According to r2SCAN+rVV10+SOC, a neutral carbon vacancy defect in WC-type MoC (36-atom supercell, Mo-rich conditions) (remark: doubtful: it includes the strain energy of another functional's geometry) has an energy of formation of 1.84 eV.
According to PBE+U, Fe2O3 (R-3c) has a net magnetization of 1.99 μB per atom. Measurements on Fe2O3 (γ, Fd-3m) find a saturation moment per atom of 0.49 μB (approximate).
According to DFT (PBEsol), a RuIr2NiAl4(10-10) slab (R-3m, no. 166) (t_film = 6.0 Å) has a calculated band gap of 0.00 eV.
At the rev-vdW-DF2 level, an ultrathin sheet of BN (Fmm2, no. 42) (layer count 3) shows an E_vac − E_VBM of 5.88 eV.
According to PET-OMat-S (machine-learned potential), Ni2CuAu5 (P2/m) has a compression modulus of 147 GPa.
According to DFT (PBEsol), a neutral hydrogen vacancy defect in Cs2HF (R-3m, no. 166) (28-site supercell) has a mean outward NN displacement Δr around the defect of 0.103 Å and a maximum displacement of a host atom from its unrelaxed position of 0.103 Å.
At the DFT (PBE) level, TiCo (R-3m, no. 166) shows a heat of formation of -0.35 eV atom⁻¹. In experiments on TiCo (Pm-3m), the formation enthalpy is -82.6 kJ/mol (298 K, direct synthesis calorimetry).
According to vdW-DF-cx, Ni2B (I4/mcm) (remark: doubtful: it includes the strain energy of another functional's geometry) has a heat of formation of -0.33 eV atom⁻¹. As measured, it has a formation enthalpy of -63.8 kJ/mol, or -0.22 eV/atom (tetragonal, 298 K).
According to DFT (PBEsol), the (010) surface of HfTiN (Cmmm) (11.2 Å film) has a surface energy γ of 2.85 J m⁻².
At the DFT (PBE) level, MgInAlO4 (R3m) shows a cell volume per atom of 11.5 Å^3/atom.
According to LDA (VWN), Al2Cu (C2/m, no. 12) has a calculated band gap of 0.00 eV. Experiment gives Al2Cu (Al2Cu type, I4/mcm) a band gap of 0 eV (a metal, no gap).
According to DFT (PBE), a Fe2CoPd(110) slab (P4/mmm, no. 123) (t_film = 3.9 Å) has an electron work function of 4.64 eV.
According to PBE+D3(BJ), a fcc Au(001) slab (t_film = 14.6 Å) has an electron work function of 5.13 eV. In the lab, it shows a work function of 5.47 eV (fcc, single crystal, (001) face).
According to DFT (PBEsol), a FePd(10-10) slab (P63/mmc, no. 194) (t_film = 6.9 Å) has a surface energy γ of 1.82 J m⁻².
According to PET-OMAD-S (machine-learned potential), ordered Si0.5Ge0.5 (P3m1, no. 156) has a cell volume per atom of 21.3 Å^3/atom.
At the DFT (PBE) level, ordered In0.5Ga0.5AlO3 (R3, no. 146) shows a calculated largest energy gap near the Fermi level of 3.015 eV and a calculated energy of the lowest unoccupied state relative to the highest occupied state of 3.015 eV.
According to DFT (PBE), a LiSbSe2(010) slab (P21/m, no. 11) (t_film = 11.5 Å) has a calculated min. direct gap of 0.453 eV.
At the PET-OMAD-S+D3(BJ) (machine-learned potential) level, LiBiBr4 (C2/m, no. 12) shows a cell volume per atom of 27.2 Å^3/atom.
At the MACE-MPA-0+D3(BJ) (machine-learned potential) level, Be3ZnSTeSe2 (Cm, no. 8) shows a VRH shear modulus G of 38.69 GPa, an E_Hill of 100.2 GPa, a maximum phonon frequency at Γ (simulation cell) of 578.9 cm⁻¹ and an enthalpy of mixing ΔH_mix from the R3m end members Be3ZnSSe3 and Be3ZnSTe3 of 38.81 meV per atom.
According to DFT (PBE), an aluminum atom occupying a cobalt lattice site in Na2CoSnO4 (C2/m, no. 12) (1 in every 4 substituted) has a lattice parameter along the a axis of 11.03 Å, a lattice parameter b of 3.142 Å, a cell length c of 5.485 Å, a mean distance between the dopant and its 6 nearest neighbours of 2.000 Å and a ΔV_atom/V_atom of -0.773 %.
At the DFT (PBEsol) level, a NiAs-type ScTe(10-10) slab (P63/mmc, no. 194) (t_film = 7.0 Å) shows an avg. NN distance r_NN of 2.852 Å, a film thickness measured between the outermost atomic centers of 5.998 Å and a separation of the closest pair of atoms of 2.834 Å.
At the DFT (PBE) level, an ordered In0.5Ga0.5P0.5As0.5(010) slab (Pm, no. 6) (t_film = 14.2 Å) shows an EA of 3.88 eV.
At the DFT (PBEsol) level, a TiNbSi4(010) slab (Amm2, no. 38) (t_film = 3.5 Å) shows an avg. NN distance r_NN of 2.464 Å, a film thickness measured between the outermost atomic centers of 3.171 Å and a separation of the closest pair of atoms of 2.367 Å.
According to PBE+D3(BJ), an ultrathin sheet of TlGaSeTe (P-3m1, no. 164) (layer count 2) has an avg. NN distance r_NN of 2.664 Å, a separation of the outermost nuclei along the surface normal of 13.62 Å and an average spacing between neighboring layers of 8.596 Å.
According to DFT (PBEsol), an ordered Cd0.6Hg0.2Zn0.2Te(010) slab (Cm, no. 8) (t_film = 6.8 Å) has an EA of 3.79 eV.
At the DFT (LDA) level, ordered Cd0.25Hg0.75Se0.25S0.25Te0.5 (Cm, no. 8) shows a cell volume per atom of 29.9 Å^3/atom.
At the DFT (PBEsol) level, an InBP2(11-20) slab (R3m, no. 160) (t_film = 3.6 Å) shows an avg. NN distance r_NN of 2.036 Å, a film thickness measured between the outermost atomic centers of 2.686 Å and a separation of the closest pair of atoms of 1.863 Å.
At the DFT (LDA) level, an ultrathin sheet of Ge2SbAlSe5 (P3m1, no. 156) (1-layer slab) (remark: doubtful) shows an EA of 4.33 eV.
According to MACE-MPA-0 (machine-learned potential), the (100) surface of IrPtO4 (P-421m) (9.1 Å film) has a surface energy γ of 1.41 J m⁻².
At the DFT (PBE) level, ordered Si0.5Sn0.5 (F-43m, no. 216) shows a heat of formation of 0.15 eV atom⁻¹.
At the RPBE+D3 level, a SnS2(110) slab (I-42d, no. 122) (t_film = 5.7 Å) shows an E_vac − E_VBM of 5.77 eV. Experimentally, SnS2 (P-3m1) has an ionisation energy of 6.44 eV (single crystal, 300 K, slight surface contamination, possible band bending, XPS).
According to PBE+D4, a neutral aluminum vacancy defect (3-fold site) in Al2NP (P3m1, no. 156) (36 atoms per supercell, pure elements as reference) (remark: doubtful: it includes the strain energy of another functional's geometry) has an energy of formation of 3.26 eV.